Computed values

Crystal & Space group & Case & measured & Functional & Result \\
\hline
BBaNaO$_{3}$ & C2/m & (001) slab & - & DFT-r2SCAN & surface energy 0.59 J/m² \\
intermetallic Sc$_{3}$Co$_{2}$Pd$_{4}$Sn$_{3}$ & I4/mmm & - & - & DFT (LDA) & largest atomic magnetic moment 0.75 μ_B; magnetization 0.00 T; magnitude of the spin polarization at the Fermi level 0.00 %; E(lowest non-FM order) − E(FM) -5 meV per magnetic atom \\
C$_{2}$Ga$_{2}$N$_{4}$O & Cm & - & - & r2SCAN+rVV10 & formation energy per atom -0.39 eV per atom \\
CrH$_{4}$I$_{3}$N & Cc & - & - & r2SCAN+rVV10 & formation energy per atom -0.51 eV per atom \\
ThMn$_{2}$AlGe (thorium manganese aluminum germanide) & I4mm & (102) slab & - & DFT-r2SCAN & surface energy 1.50 J/m² \\
C$_{2}$O$_{4}$Ti$_{9}$ & P$\bar{3}$c1 & - & - & r2SCAN+DMFT at 600 K with a fixed double counting & percentage of magnetic-ion-derived states at the poorer edge of the DMFT gap E$_{g}$, reported as 0 if E$_{g}$ is zero or set by a wide band 0.00 % \\
MnFe$_{2}$O$_{4}$ (manganese iron oxide) & Cmcm & - & MnFe2O4 (Fd-3m): volume 10.96 Å³/atom (diffraction) & r2SCAN+U & cell volume per atom 10.1 Å^3/atom \\
Ga$_{2}$O$_{4}$SeTi & I222 & - & - & r2SCAN+U+rVV10 & computed band-gap energy 0.23 eV \\